First-principles data

Task: estimate the BLYP result for Zn-site In in Na2ZnGeO4 (C2/m, no. 12) (1-in-4 replacement).
Answer: calculated widest band gap in the vicinity of the Fermi level 1.510 eV and calculated highest occupied to lowest unoccupied eigenvalue gap 0.000 eV

Q: What does DFT-LDA give for a two-dimensional structure of ordered PtS0.5Te0.5 (remark: doubtful)?
A: The electron work function is 4.94 eV.

Q: What does DFT (PBEsol) give for a (11-20) film of GaAlN2 (about 8 Å thick)?
A: The electron affinity is 3.61 eV.

Task: estimate the PBE+D3(BJ) result for a two-dimensional structure of ordered MoS1.5Se0.5 (Cm, no. 8) (1L).
Answer: formation enthalpy -0.84 eV per atom

Q: What does revPBE give for a two-dimensional structure of ordered Mo0.25W0.75Te2 (remark: doubtful: it includes the strain energy of another functional's geometry)?
A: The formation enthalpy is -0.15 eV per atom.

Q: What does MS2 give for a (001) film of ZrC (about 9 Å thick, with Nb for the outermost Zr)?
A: The calculated E_gap is 0.00 eV.

Task: estimate the DFT (PBE) result for B-site C in GaB2As3 (Imm2, no. 44) (25% C-doped).
Answer: calculated highest occupied to lowest unoccupied eigenvalue gap 0.000 eV

Task: estimate the HSE06@PBE result for an aluminum arsenide(110) slab (14.2-Å-thick slab).
Answer: calculated E_g (direct) 2.117 eV
In the lab, bulk AlAs (F-43m) shows a smallest direct gap of 3.02 eV (300 K).

Q: What does DFT-LDA give for Hf-site Ti (next to 1 C and 5 N) in Hf2ZrCN2 (I4mm, no. 107) (25% Ti-doped)?
A: The mean density of states in a window of roughly ±0.4 eV centred on E_F is 0.289 states/eV per atom.

Task: estimate the MACE-MPA-0 (machine-learned potential) result for V2FeCo5N2 (Fmmm).
Answer: formation enthalpy -0.19 eV per atom

Q: What does DFT (PBE) give for face-centered cubic metallic lead?
A: The volume is 31.8 Å³ per atom.
As measured, it has a volume of 30.32 Å³/atom (diffraction).

Task: estimate the revPBE result for Sb substituting for Ge in GeSi7 (R3) (1 in 4) (remark: doubtful: it includes the strain energy of another functional's geometry).
Answer: substitutional energy 0.56 eV